First-principles data

Experiment gives GaP (zincblende, F-43m) at ambient pressure a smallest direct gap of 2.8 eV (Γ15v to Γ1c). WC predicts that 3C-gallium(III) phosphide (at 4 GPa) has a computed Eg (direct) of 1.857 eV. PW91 gives Pd2HgAg (C2/m, No. 12) a Fermi-level density of states of 0.498 states/eV per atom and a ⟨vF⟩ of 5.734 10⁵ m/s. r2SCAN predicts that GeSiCSn (Pmm2) has a density of electronic states g(E) within roughly 0.2 eV on either side of the Fermi level of 0.242 states/eV per atom and a ⟨vF⟩ of 8.864 10⁵ m/s. PBEsol gives a sheet of Hf2Se3Te (+2.4% biaxial strain in its plane) an average distance from each atom to its closest neighbor of 2.699 angstrom, a thickness between the outermost atoms of 3.325 angstrom, a shortest Se nearest-neighbour distance of 2.652 angstrom and a distance from selenium to the furthest atom in its first coordination sphere of 2.681 angstrom. PBE gives Er2VC2 (Pnma) an E_f of -0.34 eV/atom. PET-MAD-S 1.6 (machine-learned potential) predicts that GaAlNP (Cm, No. 8) (-1% biaxial strain in the (010) plane) has an energy difference ΔE with respect to the unstrained lattice of 2.268 meV atom⁻¹ and a direction-averaged in-plane stress σip (positive for tension) of -2.448 GPa. HSE06@PBE gives a two-dimensional (2D) nanosheet of molybdic oxide (-2% biaxial strain in its plane) a computed Eg (direct) of 4.065 eV. As measured, HgSO4 (Pmn21) has a formation enthalpy of -704.17 kJ/mol (298 K). TPSS predicts that HgSO4 (Pmn21) (remark: doubtful: it includes the strain energy of another functional's geometry) has an E_f of -0.95 eV/atom. GLLB-SC predicts that KAg2PS4 (I-42m) (+3% biaxial strain in the (100) plane) has an effective mass of electrons of 0.26 m_e. PBEsol predicts that LuVAg (Fmm2, No. 42) has a density of electronic states g(E) within roughly 0.4 eV on either side of the Fermi level of 0.782 states/eV per atom and a maximum local spin moment of 2.008 μ_B. PET-OMAD-S+D3(BJ) (machine-learned potential) predicts that PbCdI4 (P3m1) (+3.6% biaxial strain in the (0001) plane) has an energy difference ΔE with respect to the unstrained lattice of 9.210 meV atom⁻¹ and a direction-averaged in-plane stress σip (positive for tension) of 1.142 GPa. r2SCAN predicts that Na4HgSb2 (R-3m, No. 166) (remark: without LO-TO splitting) has an ω_max(Γ) of 189 cm⁻¹. PBE gives TaSbO5 (I4mm, No. 107) (at 3 GPa) an average volume per atom of 18.3 Å³/atom. LDA predicts that a sheet of Sb2SeTe2 (+0.75% biaxial strain in its plane) has a frequency of the lowest Γ-point optical mode (negative values denote imaginary frequencies) of 51.33 cm⁻¹. PBE gives a two-dimensional (2D) nanosheet of cadmium(II) iodide an electron affinity χ of 3.94 eV. In the lab, RuSi (P213) at ambient pressure shows a band gap of 0.26 eV (electrical transport). PBE gives B20 ruthenium monosilicide (at 4.5 GPa) a computed energy band gap of 0.23 eV. PBE+D3(BJ) predicts that bismuth trichloride (C2/m, No. 12) has an avg. NN distance at the Cl site (2 neighbors) of 2.738 angstrom. PET-OMat-S (machine-learned potential) predicts that HfZrMo4N6 (P3m1, No. 156) has an average volume per atom of 10.7 Å³/atom. PBE predicts that KCO2 (Pbam, No. 55) (+4.5% shear strain between [010] and [001]) (remark: doubtful) has a hole conductivity effective mass (directional harmonic mean) of 3.005 m_e. PBEsol gives IrPt2NiSi4 (Pm) (-0.5% biaxial strain in the (010) plane) a density of electronic states g(E) within roughly 0.2 eV on either side of the Fermi level of 0.246 states/eV per atom, an energy difference ΔE with respect to the unstrained lattice of 0.625 meV atom⁻¹ and a direction-averaged in-plane stress σip (positive for tension) of -1.328 GPa. r²SCANh predicts that ScGaO3 (Pnma) (-0.75% uniaxial strain along [001]) has a computed Eg (direct) of 5.713 eV. rev-vdW-DF2 gives a two-dimensional (2D) nanosheet of Hf2TiS6 an electron affinity χ of 5.72 eV. As measured, Ni (Fm-3m) has a volume of 10.94 Å³/atom (293 K, diffraction). PBE predicts that body-centered cubic nickel has an average volume per atom of 11.0 Å³/atom. PBEsol gives Ba2TiPbO6 (Amm2, No. 38) (-1.5% uniaxial strain along [100]) an average volume per atom of 14.3 Å³/atom. PBE gives K2PbSnI6 (P4/mmm, No. 123) an average volume per atom of 50.6 Å³/atom. PBE+D3(BJ) predicts that In2Ga2S3Se (P3m1, No. 156) (+1% biaxial strain in the (0001) plane) has an energy difference ΔE with respect to the unstrained lattice of 1.379 meV atom⁻¹ and a direction-averaged in-plane stress σip (positive for tension) of 0.975 GPa. When unstrained Sr3Fe2O5Br2 (I4/mmm) is measured, the ordered moment is 4.08 μB (for Fe, 4 K, neutron powder diffraction). LDA predicts that Sr3Fe2O5Br2 (I4/mmm, No. 139) (+1.5% uniaxial strain along [001]) has a density of electronic states g(E) within roughly 0.4 eV on either side of the Fermi level of 0.358 states/eV per atom, a spin polarization near the Fermi level of -25.99 % and a maximum local spin moment of 3.187 μ_B. PBEsol predicts that Hf2Ti2N3 (R3m, No. 160) has an average volume per atom of 11.7 Å³/atom. MACE-MPA-0 (machine-learned potential) gives Mo5B6 (Cmmm, No. 65) (+1.5% biaxial strain in the (001) plane) an average volume per atom of 10.1 Å³/atom. PBE predicts that Ag4CuPdIn2 (Pmm2, No. 25) has a bulk elastic modulus of 94 GPa. MACE-MPA-0 (machine-learned potential) gives FePd6Au (P4/mmm, No. 123) (+1.5% biaxial strain in the (110) plane, other dimensions held) an energy difference ΔE with respect to the unstrained lattice of 7.360 meV atom⁻¹ and a direction-averaged in-plane stress σip (positive for tension) of 4.893 GPa. MACE-MPA-0 (machine-learned potential) predicts that Ni7Al2Ge2 (P-6m2, No. 187) has a bulk elastic modulus of 155 GPa.